DFT results

GaAlS3 (Cmc21), -2.25% biaxial strain in the (010) plane, other dimensions held
functional: HSE06+D3
computed minimum direct energy gap: 3.883 eV
E_strain: 13.08 meV atom⁻¹
mean in-plane stress σ_∥ (positive = tensile): -4.812 GPa

As₂Ga₃N (I4̄m2, #119), -0.8% biaxial strain parallel to (001)
functional: LDA
E_strain: 1.172 meV atom⁻¹
mean in-plane stress σ_∥ (positive = tensile): -1.252 GPa

BaBiMn₂P (I4mm, #107)
functional: PBEsol+DMFT
remark: not the ground state
largest local d moment surviving at long times in the paramagnet: 2.457 μ_B
highest instantaneous on-site magnetic moment of the d electrons: 2.934 μ_B

Ta3CdN (Cmcm)
functional: HSE
computed E_gap: 0.0 eV

Au₃C₆N₆PdRb (P312, #149)
functional: vdW-DF3-opt2
remark: doubtful: the average over energy may be far from the value at the Fermi level itself, and can even change the other way
mean density of states in a window of roughly ±0.4 eV centred on E_F: 0.330 states/eV per atom

Nb₂S₃Se₃Ta (Cm, #8)
functional: rev-vdW-DF2
D_calc: 6.243 g/cm^3
⟨d_NN⟩: 2.511 Å
unit-cell parameter a: 12.65 Å
lattice constant b: 3.386 Å
length of lattice vector c: 9.993 Å
conventional unit cell angle β: 119.6 °

BiCoTi (F4̄3m, #216)
functional: GW (G0W0@PBE)
computed E_gap: 1.3 eV

A15 AuV₃
functional: HSE12
computed E_gap: 0.0 eV
experimental value: band gap 0 eV (A15, a metal, no gap)

RhV₇ (I4/mmm, #139), -3% biaxial strain parallel to (001)
functional: MACE-MPA-0 (machine-learned potential)
E_strain: 23.95 meV atom⁻¹
mean in-plane stress σ_∥ (positive = tensile): -9.395 GPa

nickel trialuminide (P6₃/mmc, #194)
functional: r²SCAN
mean density of states in a window of roughly ±0.2 eV centred on E_F: 0.444 states/eV per atom

Na2NiO2 (Immm), -1.5% biaxial strain in the (100) plane, other dimensions held
functional: r²SCAN
⟨d_NN⟩: 2.034 Å
d_min(Na–first shell): 2.269 Å
distance from sodium to the furthest atom in its first coordination sphere: 2.271 Å

AlGa₂N₃Sn₆ (C2/m, #12)
functional: GGA-PBEsol
mean density of states in a window of roughly ±0.4 eV centred on E_F: 0.337 states/eV per atom

Al₂CuIr₂Ni (P4mm, #99), uniaxially strained by -1.2% along [110]
functional: GGA-PBEsol
computed E_gap: 0.0 eV

Co₂Cr₂Nb₃V (Cmmm, #65)
functional: HSE
remark: doubtful: it includes the strain energy of another functional's geometry
formation energy per atom: 0.3 eV atom⁻¹

PbSeTeZn (P3m1, #156)
functional: r²SCAN
electron effective mass m*: 0.45 m0

silane (I4̄3m, #217), -2.4% biaxial strain parallel to (111)
functional: HSE06+D3
remark: doubtful
electron effective mass m*: 0.85 m0

HfNb₄ (C2/m, #12), fixed TiNb₄ cell
functional: GGA-PBEsol
mean density of states in a window of roughly ±0.2 eV centred on E_F: 1.371 states/eV per atom
Hill shear modulus: 39.72 GPa
VRH Young's modulus: 111.5 GPa
Poisson's ratio (Hill): 0.404
aggregate compressional wave velocity V_P: 4.834 km/s
transverse elastic wave velocity in the polycrystal: 1.938 km/s

BrI₂ (C2, #5), uniaxially strained by -0.5% along [100]
functional: PBEsol+D3(BJ)
remark: doubtful
directional harmonic mean hole mass ⟨1/m_h*⟩⁻¹: 0.966 m0

BiCl₆InRb₂ (Fm3̄m, #225)
functional: HSE
computed minimum direct energy gap: 1.821 eV
median optical transition energy E_med: 5.995 eV

S₄Se₄TiZr₃ (P3m1, #156), uniaxially strained by -0.5% along [11̄00]
functional: rev-vdW-DF2
remark: doubtful: the gap is so narrow that the bands may be crossed or inverted
computed minimum direct energy gap: 0.171 eV

BrSe₂ (C2/m, #12), fixed Se₂Cl cell
functional: evGW0@r²SCAN
computed minimum direct energy gap: 1.656 eV

Ta3Ni (Pm-3n), on the lattice of Ta3Ru
functional: r²SCAN
Hill shear modulus: 91.98 GPa
VRH Young's modulus: 236.0 GPa
C11: 368.9 GPa
C12: 87.24 GPa
C44: 68.71 GPa
highest spin moment of any atom: 0.000 μ_B

Cd₃SeTe₄Zn₂ (Cm, #8), under an applied pressure of 3 GPa
functional: r²SCAN
atomic volume: 29 Å3/atom

Mn₂TiV₆ (C2/m, #12)
functional: HSE
computed E_gap: 0.0 eV

Mg3Hg2SeTe4 (R3m)
functional: GGA-PBEsol
electron effective mass m*: 0.05 m0

Co₃Ge₂Nb (P4/mmm, #123)
functional: MS2
remark: doubtful: it includes the strain energy of another functional's geometry
formation energy per atom: -0.2 eV atom⁻¹

GaHg₂NaS₄ (I4̄2m, #121), +2.25% biaxial strain parallel to (001)
functional: r²SCAN
computed minimum direct energy gap: 0.981 eV

Au₄Nb (I4/m, #87)
functional: r²SCAN
atomic volume: 17 Å3/atom

zinc silicate phase II
functional: HSE
unit-cell parameter a: 7.045 Å
length of lattice vector c: 6.479 Å
D_calc: 4.604 g/cm^3
⟨d_NN⟩: 1.733 Å
d_min(Zn–first shell): 1.974 Å
distance from zinc to the furthest atom in its first coordination sphere: 1.977 Å
experimental value: a = 7.007, c = 6.464 Å (diffraction structure refinement); Zn2SiO4 (willemite, R-3): density 4 g/cm³

AlO₄Pt (I4₁md, #109)
functional: GGA-PBEsol
mean density of states in a window of roughly ±0.4 eV centred on E_F: 0.447 states/eV per atom

SnTiSe4 (P-42c), on the lattice of SnGeSe4
functional: r²SCAN
power reflection coefficient at 589 nm: 32.95 %
refractive index n (λ = 589 nm): 3.511
optical constant k at λ = 589 nm: 0.772
refractive index n (λ = 193 nm): 1.797
optical constant k at λ = 193 nm: 1.364

BaSe₃W (Pm3̄m, #221)
functional: GGA-PBEsol
bulk modulus K: 86 GPa